Computed values

With DFT (r2SCAN), we obtain for Sc₃SiSe₂ (space group C2/m) a resistivity ρ at 300 K of 19.7 micro-ohm cm. Calculations on Nb2Mo2SiC3 (space group P63/mmc) with DFT (r2SCAN) yield a net magnetic moment μ of 0.00 μB/atom. Calculations on HgCuTeI (space group Pmma) with HSE06+D3 (remark: without LO-TO splitting) yield a highest-frequency Γ mode without LO–TO splitting of 202 1/cm. Calculations on AcAs (space group Fm3̄m) (temperature: 600, bands: hse06, carriers: electrons, doping: 19) with AMSET without the carriers' screening of phonons (r2SCAN's bands fitted to HSE06's, with spin-orbit coupling) yield an n-type Seebeck coefficient S (10¹⁹ cm⁻³, 600 K, AMSET) of -266 μV K⁻¹, a maximum n-type power factor at 600 K (AMSET) of 18.9 μW/(cm K²), an AMSET power factor at 600 K and optimal electron doping along the most favourable axis of 18.9 μW/(cm K²), an n-type power factor anisotropy at 600 K (AMSET, best-axis peak over worst-axis value at the same doping) of 1.0 and a peak n-type ZT at 600 K with an assumed lattice thermal conductivity of 0.65. Calculations on Zn(OH)₂·H₂O (space group P31c) with hybrid DFT (HSE06) yield a calculated min. direct gap of 5.08 eV. Calculations on Tl2Hg4AlBr3Cl6 (space group P-1) with HSEsol yield a calculated Eg of 3.48 eV. With DFT (r2SCAN), we obtain for SnTiHfO₆ (space group P2₁/c) a volumetric mass density of 7.14 g/cm³, an energy above the convex hull of competing phases of 37 meV atom⁻¹ and an E_coh per atom of 6.45 eV atom⁻¹. With r2SCAN+rVV10, we obtain for xenotime YPO₄ (space group I4₁/amd) a mean atomic volume of 11.9 Å³/atom. In the lab, YPO4 (I41/amd) shows a volume of 11.87 Å³/atom (diffraction). Calculations on ZnCs₂Te₂ (space group Ibam) (temperature: 300) with DFT (r2SCAN) yield a c-axis lattice thermal conductivity at 300 K from the Boltzmann transport equation with r2SCAN of 1.22 W/(m·K). With hybrid DFT (HSE06), we obtain for Rb2I4O11 (space group P1) a formation energy of -0.55 eV atom⁻¹. Calculations on RbBa3O2 (space group Cmcm) with DFT (r2SCAN) yield a polarization contrast in reflectance at 633 nm of 37 points, a ⟨ε2^inter⟩ (λ = 800–2500 nm) of 5.8, a mean absorption cross section per unit volume of a small sphere in water at wavelengths from 700 to 1350 nm of 51.6 μm² per μm³ and a mean absorption cross section per unit volume of a small sphere in water at wavelengths from 400 to 700 nm of 8.9 μm² per μm³. With DFT (r2SCAN), we obtain for W₄YC₄ (space group I4/m) a formation energy of -0.18 eV atom⁻¹. With DFT (r2SCAN), we obtain for a Ni₂TiHf₃(100) slab (space group Fd3̄m) (spin polarisation off) a surface energy of 2.08 J/m^2. Calculations on SbAsTe₂S (space group R3m) with rev-vdW-DF2 yield a mean atomic volume of 27.8 Å³/atom. Calculations on CoTiTe (space group F-43m) with r2SCAN, from the Fermi surface yield a mean plasma frequency of 2.84 eV. Calculations on BiSnSe2 (space group R-3m) with r2SCAN+rVV10 yield a majority-minus-minority spin polarisation of the current of 0.00 %, a square root of the Fermi-surface average of v_F² of 9.40 10⁵ m/s, a smallest principal plasma frequency of 4.51 eV, a ρ0λ of 13.2 10⁻¹⁶ Ω m², a ρλ along the best axis of 11.0 10⁻¹⁶ Ω m² and a worst-axis ρλ product of 21.9 10⁻¹⁶ Ω m². With r2SCAN+U, we obtain for Cu₂La₂O₅ (space group Pna2₁) (remark: the magnetic order is undecided) a net magnetic moment μ of 0.22 μB/atom. Calculations on MgIn2SnN4 (space group Pmn21) (gap: HSE06, wavelength: 193, period: 100, width: 30, height: 150) with Meep, on r2SCAN with the gap of HSE06 yield a wire-grid polarizer extinction ratio at 193 nm of 52.0 dB and a wire-grid polarizer transmittance at 193 nm of 28 %. Calculations on CdCu₂O₄ (space group P4₂/mmc) with r2SCAN+U yield a mean atomic volume of 12.5 Å³/atom. Calculations on HfO2 (space group P42/nmc) with G₀W₀@r2SCAN (with r2SCAN's spin-orbit coupling added) yield a calculated spin-orbit-corrected G0W0 minimum direct gap of 6.85 eV and a calculated difference between the direct and fundamental band gaps (G0W0+SOC) of 0.08 eV. Calculations on Ga₂Ba₂GeP₂N₈ (space group Pmn2₁) with r2SCAN+rVV10, without spin-orbit coupling, averaged at 300 K, over all directions yield an average hole effective mass of 2.61 m₀. Calculations on Pd₄Y₅La₃ (space group P4/mmm) with DFT (r2SCAN) yield a volumetric mass density of 6.83 g/cm³, an energy above the convex hull of competing phases of 41 meV atom⁻¹, an E_coh per atom of 4.64 eV atom⁻¹ and a Fermi-level density of states of 0.71 per eV per atom. With strained cells' levels (r2SCAN, without spin-orbit coupling), we obtain for CdAs₂ (space group Pna2₁) (temperature: 900, bands: hse06, carriers: electrons, doping: 19) an electron DP constant of 2.7 eV. Calculations on Sc₄Ag₃NaS₈ (space group C2) with DFT (r2SCAN) yield a net magnetic moment μ of 0.00 μB/atom. With r2SCAN+U, we obtain for V₂Mn₂Pb₃SiO₁₂ (space group I4₁/acd) a shear modulus of 41 GPa and a modulus of elasticity of 110 GPa. With DFT (r2SCAN), we obtain for CrSi2-type TaGe₂ a square root of the Fermi-surface average of v_F² of 4.74 10⁵ m/s, an unscreened plasma frequency along a of 3.82 eV, an ωp,b of 3.82 eV and a c-axis plasma energy ħω_p of 3.88 eV. With r2SCAN+rVV10, we obtain for a Rb₂BrCl₅(101) slab (space group Pmn2₁) a surface energy of 0.21 J/m^2. Calculations on GaCd₂Mg₄Li (space group I4/mcm) with DFT (r2SCAN) yield a lowest of the three principal plasma energies of 4.95 eV and a middle principal plasma frequency normalised by the highest of 0.76. Calculations on GaAlO3 (space group P63/mmc) (temperature: 300, grain: 20, mass of: Al, mass: 69.7) with Boltzmann equation in r2SCAN, with Al's mass set to 69.7 yield a direction-averaged κL (20 nm grains, 300 K, r²SCAN phonon BTE, one element's mass changed) of 6.25 W/(m·K). Calculations on Ta₃LaO₆ (space group P6₃/mcm) with DFT (r2SCAN) yield a calculated min. direct gap of 1.83 eV and a calculated energy gap including spin-orbit interaction of 1.59 eV. With DFT (r2SCAN), we obtain for Rh₃YO₆ (space group C2/m) a mean atomic volume of 12.4 Å³/atom. Calculations on Li2BeSe2 (space group Ibam) with DD-RSH-CAM with spin-orbit coupling yield a calculated Eg of 4.60 eV.